{"compound": "L12 Al₃Ti", "system": "+1% biaxial strain in the (001) plane, other dimensions held", "method": "DFT-PBEsol", "remark": "without LO-TO splitting", "maximum zone-center phonon frequency (no LO-TO splitting) [1/cm]": 342}
{"compound": "triclinic K₆B₂SbAsP₂", "space_group": "#1", "method": "DFT-r2SCAN", "mass density [g cm⁻³]": 2.255, "mean NN distance [Å]": 2.509, "unit-cell edge length a [Å]": 6.610, "b lattice parameter [Å]": 6.715, "lattice constant c [Å]": 9.201, "nearest-neighbor distance averaged over P atoms [Å]": 1.756}
{"compound": "cubic LiKO", "space_group": "#216", "system": "on the lattice of LiAgO", "method": "SOGGA", "remark": "without LO-TO splitting", "maximum zone-center phonon frequency (no LO-TO splitting) [1/cm]": 455}
{"compound": "Sr2RhGaN", "space_group": "P4/mmm", "method": "optB88-vdW", "theoretical energy gap [eV]": 0.00}
{"compound": "monoclinic Zr₅HfMg₃N₃", "space_group": "#8", "method": "PET-OMAD-S (machine-learned potential)", "VRH shear modulus G [GPa]": 56.96, "Hill-averaged Young's modulus [GPa]": 142.3, "Γ-point frequency of the computational cell's topmost phonon branch [1/cm]": 523.7, "ν_VRH": 0.249, "aggregate compressional wave velocity VP [km s⁻¹]": 5.339, "polycrystalline transverse sound velocity [km s⁻¹]": 3.086}
{"compound": "monoclinic SnSrLi₂Te₃Se", "space_group": "#8", "method": "DFT-r2SCAN", "volume [Å³ per atom]": 30.8}
{"compound": "tetragonal K₂TeO₄", "space_group": "#139", "method": "DFT-PBEsol", "formation energy from the elements [eV/atom]": -1.44}
{"compound": "trigonal Mo₂STe₃", "space_group": "#164", "system": "-3% biaxial strain in the (0001) plane", "method": "r2SCAN+rVV10", "lattice strain perpendicular to the (0001) planes [%]": 1.545}
{"compound": "rhombohedral Y₂SbSe", "space_group": "#166", "method": "DFT-r2SCAN", "lowest zone-center optical phonon frequency (negative if imaginary) [1/cm]": 122.3}
{"compound": "Ta4WV", "space_group": "P4/mmm", "method": "PET-MAD-S 1.6 (machine-learned potential)", "remark": "without LO-TO splitting", "maximum zone-center phonon frequency (no LO-TO splitting) [1/cm]": 225}
{"compound": "trigonal GeSi₇", "space_group": "#156", "system": "-1.5% biaxial strain in the (10-10) plane", "method": "OFR2", "ΔE vs. the undeformed cell [meV atom⁻¹]": 6.545, "mean in-plane stress (negative in compression) [GPa]": -3.382}
{"compound": "rhombohedral PtTe", "space_group": "#160", "method": "DFT-r2SCAN", "remark": "without LO-TO splitting", "maximum zone-center phonon frequency (no LO-TO splitting) [1/cm]": 193, "experiment": "PtTe (R-3m): highest zone-centre phonon = 185.1 cm⁻¹ (film, Raman)"}
{"compound": "monoclinic CrLi₂OF₅", "space_group": "#8", "method": "DFT-HSE06", "volume [Å³ per atom]": 11.4}
{"compound": "rhombohedral Zn₃Cu₂O₅", "space_group": "#160", "method": "DFT-PBEsol", "lowest zone-center optical phonon frequency (negative if imaginary) [1/cm]": 46.30}
{"compound": "monoclinic TiPbO₃", "space_group": "#11", "system": "-1.5% biaxial strain in the (100) plane", "method": "DD-PBE0+SOC", "theoretical lowest direct band-gap energy E_dir [eV]": 4.169}
{"compound": "NbCo", "space_group": "P4/mmm", "method": "BEEF-vdW", "density of electronic states g(E) within roughly 0.4 eV on either side of the Fermi level [states/eV per atom]": 1.195, "Γ-point frequency of the computational cell's topmost phonon branch [1/cm]": 268.3}
{"compound": "orthorhombic CuNiLuLa", "space_group": "#38", "method": "DFT-PBEsol", "electron-phonon resistivity at 300 K [μΩ cm]": 43.3}
{"compound": "Ti2PdAg", "space_group": "Fm-3m", "system": "on the lattice of Sc2PdAg", "method": "DFT-r2SCAN", "net spin moment [μB per atom]": 0.71}
{"compound": "orthorhombic SbF₃", "space_group": "#63", "method": "DFT-r2SCAN", "remark": "doubtful: two programs disagree under PBEsol", "b lattice parameter [Å]": 8.568, "lattice constant c [Å]": 7.691, "average distance from Sb to its 9 nearest neighbors [Å]": 2.483}
{"compound": "cubic SnNi₃N", "space_group": "#221", "system": "-3% biaxial strain in the (111) plane", "method": "HISS", "density of electronic states g(E) within roughly 0.2 eV on either side of the Fermi level [states/eV per atom]": 0.218}
{"compound": "orthorhombic Al₃TaTi₂", "space_group": "#65", "method": "DFT-PBEsol", "theoretical energy gap [eV]": 0.00}
{"compound": "InGa4P3As2", "space_group": "R3m", "system": "+1% uniaxial strain along [11-20]", "method": "DFT-HSE06", "lowest zone-center optical phonon frequency (negative if imaginary) [1/cm]": 45.91}
{"compound": "rhombohedral Al₇As₅Sb₂", "space_group": "#160", "system": "at 3 GPa", "method": "DFT-HSE06", "theoretical lowest direct band-gap energy E_dir [eV]": 1.567}
{"compound": "tetragonal BaNa₂S₂", "space_group": "#139", "method": "PET-OMat-S (machine-learned potential)", "lowest zone-center optical phonon frequency (negative if imaginary) [1/cm]": 26.15}
{"compound": "tetragonal Al₇ZnSr₂", "space_group": "#115", "method": "SevenNet-0 (machine-learned potential)", "elastic modulus C44 [GPa]": 10.71, "ν_VRH": 0.382, "aggregate compressional wave velocity VP [km s⁻¹]": 4.549, "polycrystalline transverse sound velocity [km s⁻¹]": 1.985, "Debye temperature (elastic) [K]": 237.4}
{"compound": "monoclinic AuBO₂", "space_group": "#9", "method": "DFT-PBEsol", "remark": "doubtful: two programs disagree under PBEsol", "volume [Å³ per atom]": 14.1}
{"compound": "Nb3Co2Cu", "space_group": "P-3m1", "system": "+1% uniaxial strain along [11-20]", "method": "HISS", "density of electronic states g(E) within roughly 0.2 eV on either side of the Fermi level [states/eV per atom]": 0.493, "ΔE vs. the undeformed cell [meV atom⁻¹]": 1.194, "uniaxial stress (tension positive) [GPa]": 2.715}
{"compound": "orthorhombic InAsS₃", "space_group": "#36", "method": "rVV10", "volume [Å³ per atom]": 22.7}
{"compound": "tetragonal AlLuY₂O", "space_group": "#123", "system": "at 15 GPa", "method": "optB86b-vdW", "density of electronic states g(E) within roughly 0.2 eV on either side of the Fermi level [states/eV per atom]": 0.475}
{"compound": "monoclinic AgInAs₂", "space_group": "#10", "method": "DFT-HSE06", "remark": "doubtful: it relaxed to a cell whose proportions differ from the given one's by over 8%", "theoretical energy gap [eV]": 0.00}
{"compound": "cubic HgCs₂GeCl₆", "space_group": "#225", "method": "DFT-HSE06", "formation energy from the elements [eV/atom]": -1.32}
{"compound": "orthorhombic KRb₃I₄", "space_group": "#65", "system": "-3% biaxial strain in the (001) plane, other dimensions held", "method": "DFT-PBEsol", "remark": "without LO-TO splitting", "maximum zone-center phonon frequency (no LO-TO splitting) [1/cm]": 118}